Crystal  Space group  Case  Method  Result  measured
Mo₂SSeTe₂  P1  I_Se, sublattice concentration 1/6  r2SCAN+rVV10  lattice parameter along the a axis 3.405 Å; length of lattice vector b 5.897 Å; length of lattice vector c 7.191 Å; average distance from the dopant site to its 3 nearest neighbors 2.747 Å; change in average atomic volume 1.520 %  -
Ge₂SnF₈  C2/m  H_F (site 3 of 3), sublattice concentration 1/24  r2SCAN+rVV10  lattice parameter along the a axis 9.440 Å; length of lattice vector b 7.167 Å; length of lattice vector c 4.970 Å; average distance from the dopant site to its 2 nearest neighbors 2.201 Å; change in average atomic volume -2.974 %  -
B2 BeTi  -  Zr_Ti, sublattice concentration 1/32  DFT-r2SCAN  lattice parameter along the a axis 2.935 Å; average distance from the dopant site to its 8 nearest neighbors 2.602 Å; change in average atomic volume 0.843 %  -
BaPtGa₃  C2/c  Cd_Ga (5-fold site), sublattice concentration 1/18  DFT-r2SCAN  lattice parameter along the a axis 6.528 Å; length of lattice vector b 10.62 Å; length of lattice vector c 6.347 Å; average distance from the dopant site to its 5 nearest neighbors 2.827 Å; change in average atomic volume 1.683 %  -
MgCu2In  P63/mmc  -  DFT-r2SCAN  lattice parameter along the a axis 4.385 Å; length of lattice vector c 7.907 Å; density ρ 6.714 g/cm³; nearest-neighbor distance averaged over all atoms 2.585 Å; shortest interatomic distance 2.503 Å  -
Sr₂LaRh  Cm  -  DFT-r2SCAN  lattice parameter along the a axis 7.292 Å; length of lattice vector b 4.210 Å; length of lattice vector c 10.88 Å  -
MnGa₃  P4₂/mnm  -  DFT-PBEsol  lattice parameter along the a axis 6.151 Å; length of lattice vector c 6.728 Å  -
LaCuGa₃  I4mm  -  DFT-r2SCAN  lattice parameter along the a axis 4.284 Å; length of lattice vector c 10.39 Å; density ρ 7.171 g/cm³; nearest-neighbor distance averaged over all atoms 2.585 Å; shortest interatomic distance 2.413 Å  a = 4.284, c = 10.448 Å (293 K, diffraction)